DFT results

DFT-HSE06 run on Cs3Cu2P2Rb (Pm), -3.6% equibiaxial strain in (100), other strain components zero finished: calculated smallest direct gap = 1.691 eV
DFT-r2SCAN run on Mg3Rh2Cu (P4/mmm) finished: resistivity ρ at 300 K = 7 μΩ cm
PBEsol+DMFT run on LaYMn2Co2P4 (C222) finished: long-time d-shell moment in the paramagnet (maximum over sites) = 0.232 μ_B, largest unscreened (instantaneous) d-shell local moment = 1.877 μ_B, m*/m_band = 1.245
DFT-r2SCAN run on InO3Sc (Pnma) finished: atomic volume = 12 A^3/atom
r2SCAN+SOC run on AuBaSn3 (I4mm) finished: calculated band-gap energy = 0.0 eV
r2SCAN+D3(BJ)-ATM run on VGa3 (I4/mmm) finished: ΔEf = -0.2 eV/atom
DFT-r2SCAN run on Ge7C (Cm) finished: avg. 1NN shell distance (Ge site) = 2.366 Å
WC run on Al5N2Sb3 (Imm2) finished: density of states within about 0.4 eV of the Fermi energy = 0.218 states/eV per atom
PET-OMAD-S (machine-learned potential) run on Sc2Te3 (R-3c) finished: elastic tensor component C44 = 31.42 GPa, highest Γ-point phonon frequency of the simulation cell = 264.0 cm-1, Poisson's ratio νH in the Hill approximation = 0.276, isotropic aggregate VP = 3.818 km s⁻¹, vt (polycrystal) = 2.124 km s⁻¹, Debye temperature derived from elastic moduli = 228.5 K
DSH run on pyrite-type ZnSe2 (Pa-3) finished: calculated smallest direct gap = 1.982 eV
DFT (LDA) run on Ga2LaMn2 (I4/mmm) (remark: not the ground state) finished: density of states within about 0.2 eV of the Fermi energy = 0.926 states/eV per atom, degree of spin polarisation around EF = -14.02 %, largest single-site spin moment (m_max) = 3.811 μ_B
PBEsol+U run on Cu4Nb3O12Ta (C2) (remark: doubtful: it includes the strain energy of another functional's geometry) finished: mixing enthalpy with respect to C2/m CuNbO3 and C2/m CuTaO3 = -1.567 meV atom⁻¹
GFN1-xTB (tight binding) run on B3NP2 (Imm2), [010] axis strained uniaxially by -1.5% finished: total energy per atom referenced to zero strain = 3.238 meV atom⁻¹, stress along the uniaxial loading direction (positive for tension) = -7.200 GPa
DFT-PBEsol run on L12 NbRu3 finished: lowest q = 0 optical phonon frequency ν_opt (minus sign if imaginary) = 141.9 cm-1
DFT-PBEsol run on In2Rh2Sn (P-3m1) finished: lowest q = 0 optical phonon frequency ν_opt (minus sign if imaginary) = 109.9 cm-1, e-ph resistivity at 300 K (I ∥ ab) = 10.12 μΩ cm, phonon-induced electrical resistivity in the c direction at 300 K = 15.29 μΩ cm, λe-ph = 0.256, mean free path le of conduction electrons at 300 K = 11.36 nm
PET-MAD-S 1.6 (machine-learned potential) run on Al5As3P2 (I-4m2), +2% isotropic strain within the (110) plane finished: total energy per atom referenced to zero strain = 6.021 meV atom⁻¹, mean in-plane stress (negative in compression) = 2.150 GPa
PET-OMat-S (machine-learned potential) run on B20 RuGe (P213), +1.5% biaxial strain in the (111) plane finished: atomic volume = 15 A^3/atom
DFT-r2SCAN run on KHBr2 (P63/mmc) finished: total (electronic + ionic) dielectric constant = 8
SOGGA run on AuGe3Sr (I4mm) finished: ΔEf = -0.5 eV/atom
HISS run on ScTiS (P4/nmm) finished: density of states within about 0.2 eV of the Fermi energy = 0.206 states/eV per atom, degree of spin polarisation around EF = -39.56 %, largest single-site spin moment (m_max) = 0.778 μ_B
DFT-HSE06 run on Hf3N4Ti (Pmmm) finished: calculated band-gap energy = 0.0 eV
DFT-r2SCAN run on cubic AgCl6Cs2Sb finished: atomic volume = 31 A^3/atom [lab value: volume = 30.32 Å³/atom (213 K, diffraction)]
PET-MAD-S 1.6 (machine-learned potential) run on Hf3TaRh2 (P4/mmm) finished: ΔEf = -0.6 eV/atom
SCAN run on Y2PtAu (P4/mmm) finished: ΔEf = -1.3 eV/atom